DFT results

Zn<sub>2</sub>GeS<sub>4</sub> (I-4, #82) was studied in GGA-PBE, where its total magnetic moment per atom equals 0.0 μ_B/atom. Cu<sub>2</sub>Te (P-3m1, #164) was studied in r²SCAN, where its total magnetic moment per atom equals 0.0 μ_B/atom. Within r2SCAN+rVV10, α-Na<sub>3</sub>SbS<sub>4</sub> is found to have an average volume per atom of 23 Å³/atom. Experimentally, Na3SbS4 (P-421c) has a volume of 23.39 Å³/atom (diffraction). Ba<sub>2</sub>ScIrO<sub>6</sub> (Fm-3m, #225) was studied in GGA-PBE, where its theoretical density equals 7.33 g/cm3, its energy above the lowest-energy combination of other phases equals -115 meV/atom, its energy of cohesion equals 5.78 eV atom⁻¹ and its DOS at the Fermi level equals 0.32 per eV per atom. LaCo<sub>2</sub>Ni<sub>2</sub>B<sub>4</sub> (P-4, #81) was studied in r²SCAN, where its theoretical density equals 7.14 g/cm3, its energy above the lowest-energy combination of other phases equals 60 meV/atom, its energy of cohesion equals 5.65 eV atom⁻¹ and its DOS at the Fermi level equals 0.40 per eV per atom. NiTa<sub>2</sub>SeS<sub>4</sub> (Cmcm, #63) was studied in r2SCAN+rVV10, where its theoretical density equals 6.48 g/cm3, its energy above the lowest-energy combination of other phases equals 18 meV/atom and its energy of cohesion equals 5.59 eV atom⁻¹. Mn<sub>4</sub>O<sub>3</sub> (I222, #23) was studied in r²SCAN, where its max. atomic moment equals 3.68 μ_B, its saturation magnetic polarisation J<sub>s</sub> equals 0.00 T and its ferromagnetic stabilization energy relative to the lowest competing magnetic order equals -368.3 meV per magnetic atom. KVWCl6 (P312) was studied in r2SCAN+U+rVV10, where its calculated electronic band gap equals 3.4 eV.